DFT results

1. ordered In₀.₄Ga₀.₆As (R3m), +2% biaxial strain in the (0001) plane: GFN1-xTB (tight binding) mean atomic volume 25.5 Å³/atom
2. Mn2Co4SnSb (R-3m): GGA-PBE (remark: doubtful: it includes the strain energy of another functional's geometry) formation enthalpy 0.00 eV per atom
3. WMo2 (P-3m1), +3.6% biaxial strain in the (0001) plane: EAM (force field) lowest q = 0 optical phonon frequency ν_opt (minus sign if imaginary) 145.9 cm^-1
4. Sc2MnSe4 (Fd-3m), -3% uniaxial strain along [001]: GGA-PBEsol max. atomic spin moment ms 4.043 μ_B, strain energy 2.379 meV atom⁻¹, uniaxial stress (tension positive) -1.007 GPa; vs lab value: unstrained Sc2MnSe4 (Fd-3m): ordered moment 3.57 μB (for Mn, 1.25 K, neutron powder diffraction)